1. TiIr2In (Fm-3m): GAM DOS within ~0.2 eV of E_F 1.244 states/eV per atom, ⟨v_F⟩ 2.040 10⁵ m/s
2. LaMg4Ge3 (P4/mmm): vdW-DF-C09 DOS within ~0.2 eV of E_F 0.359 states/eV per atom
3. Mg3La3AlGa2Si3 (C2): PET-OMat-S (machine-learned potential) volume per atom 23.9 A^3/atom
4. CdZn3S4 (P-43m): hybrid DFT (HSE06) calculated energy band gap 2.96 eV [lab value: Cd0.25Zn0.75S (alloy, P63mc): band gap 3.2 eV (film, optical absorption)]